Simulation summary

formula; symmetry; system; expt.; functional; remark; result
W2MoS4Te2; Cm; -; -; r²SCAN+D3(BJ); -; mean atomic volume 20.4 Å³/atom
FePt₈; -; slab cut parallel to the (100) plane, ~8 Å slab cut parallel to {110} of the cubic parent structure, with Ag occupying the outermost Pt sites; -; r²SCAN; -; "N(E) within ~0.2 eV of E_F 0.544 states/eV per atom; spin polarization near the Fermi level -17.03 %; maximum local spin moment 3.459 Bohr magnetons"
Ge₃SSeTe; Cm; -; -; PET-OMat-S (machine-learned potential); -; lowest zone-center optical phonon frequency (negative if imaginary) 62.77 1/cm
Au3In5Sb; Imm2; (100) surface, 9.3 Å film; -; DFT-LDA; doubtful: it includes the strain energy of another functional's geometry; specific surface energy 0.81 J m-2
N₆PSbZn₄; Cm; -; -; r²SCAN; doubtful: it includes the strain energy of another functional's geometry; mixing enthalpy with respect to Cmc21 Zn₂PN₃ and Cmc21 Zn₂SbN₃ 18.82 meV/atom
Pb₂SSe; Pm; Cl-for-S substitution (site 2 of 3), sublattice concentration 1/6; undoped PbS0.5Se0.5 (alloy, Fm-3m): band gap 0.33 eV (300 K); HSE; -; "computed largest eigenvalue gap in the neighborhood of the Fermi level 0.675 eV; computed E_LUMO − E_HOMO 0.000 eV"
Hg₃MgSe₄; P-43m; I-for-Se substitution, sublattice concentration 1/16; -; GGA-PBEsol; -; energy of substitution 0.12 eV
CuS₆Sc₅Se₂; R3m; -; -; HSE; -; computed E_gap 2.10 eV